Simulation summary

| compound | symmetry | case | method | calculated E_g (direct) [eV] | lab value |
|---|---|---|---|---|---|
| O2Si | C2 | - | HISS | 8.427 | O2Si (P42/mnm): optical gap = 8.75 eV (single crystal, 290 K, optical absorption threshold) |
| Sr2Ga2Al2TeS7 | Cm | -1.2% uniaxial strain along [100] | PBEsol+D3(BJ) | 2.729 | - |